First-principles data

[PBEsol] spiroffite-type Co2Te3O8: bulk modulus B = 54 GPa; vs lab value: bulk modulus 40 GPa (powder, synchrotron X-ray diffraction in neon)
[r2SCAN] aluminum sulfide (Al2S3) [R-3c, #167]: bulk modulus B = 106 GPa
[r2SCAN] Zn2MgO3 [Immm, #71]: bulk modulus B = 184 GPa
[r2SCAN] OsEr4Br4 [C2/c, #15]: bulk modulus B = 40 GPa